| crystal | space group | case | experiment | theory | average volume per atom [A^3/atom] |
|---|---|---|---|---|---|
| zinc-blende aluminium arsenide | F4̄3m, No. 216 | - | volume = 22.67 Å³/atom (diffraction) | DFT (PBE) | 23.6 |
| YSc5GaN7 | Cm | - | - | PET-OMat-S+D3(BJ) (machine-learned potential) | 11.5 |
| HfPtSe4 | P2/m | -0.5% biaxial strain in the (100) plane | - | r2SCAN+D3(BJ) | 23.3 |
| ordered InP₀.₅As₀.₅ | P3m1, No. 156 | - | - | revTPSS | 27.2 |
| ordered NbS₁.₅Se₀.₂₅Te₀.₂₅ | P3m1, No. 156 | - | - | GFN1-xTB (tight binding) | 16.1 |
| yttrium monochloride | R3̄m, No. 166 | - | - | vdW-DF-C09 | 26.6 |
| delta′-niobium(III) nitride | P6₃/mmc, No. 194 | initially P63/mmc | volume = 10.55 Å³/atom (diffraction) | DFT (PBE) | 10.7 |
| TaWO4 | P-421m | - | - | DFT (PBEsol) | 11.4 |
| Ga₆P₃As₂Sb | P3m1, No. 156 | - | - | PET-OMAD-S (machine-learned potential) | 22.2 |
| VSnO4 | Cmmm | - | - | PET-OMat-S (machine-learned potential) | 11.4 |
| Mg2CuZnO4 | R3m | - | - | DFT (PBE) | 9.8 |
| AgAu₄Pd | P6̄m2, No. 187 | - | - | EAM (force field) | 16.9 |
| zinc-blende aluminum monophosphide | - | - | - | PET-MAD-S 1.6 (machine-learned potential) | 20.5 |
| ordered NbAs₀.₂₅P₀.₇₅ | C2, No. 5 | biaxial ε_∥ = +0.5%, (001) plane | - | DFT (PBE) | 16.5 |
| Sr2CaMoO6 | Fm-3m | - | Sr2CaMoO6 (P21/c): volume = 13.79 Å³/atom (diffraction) | DFT (r2SCAN) | 14.1 |
| MgSnGe₂O₇ | C2, No. 5 | - | - | DFT (PBEsol) | 12.3 |
| ordered Cd₀.₅Zn₀.₅Se₀.₅Te₀.₅ | R3m, No. 160 | uniaxial strain ∥ [11̄00]: +0.5% | - | PET-MAD-S 1.6 (machine-learned potential) | 28.7 |
| In₂NSb | P4̄m2, No. 115 | - | - | PET-OMAD-S (machine-learned potential) | 23.6 |
| Mo₄RuCo | R3̄m, No. 166 | at 1.5 gigapascals | - | PET-OMat-S (machine-learned potential) | 16.3 |
| Li₂ThN₂ | P3̄, No. 147 | at 3 gigapascals | Li2ThN2 (P-3) at ambient pressure: volume = 13.11 Å³/atom (diffraction) | DFT (PBEsol) | 12.5 |
| ordered AsSbSe₁.₅Te₁.₅ | C2/m, No. 12 | - | - | MACE-MPA-0 (machine-learned potential) | 30.6 |
| NiCo₃Si₈ | Cmmm, No. 65 | - | - | GFN1-xTB (tight binding) | 13.9 |
| diniobium pentoxide | Pbam, No. 55 | biaxial ε_∥ = +1.5%, (001) plane | unstrained Nb2O5 (C2/c): volume = 11.91 Å³/atom (diffraction) | DFT (r2SCAN) | 17.8 |
| MnWB2 | Amm2 | - | - | PET-OMat-S (machine-learned potential) | 9.5 |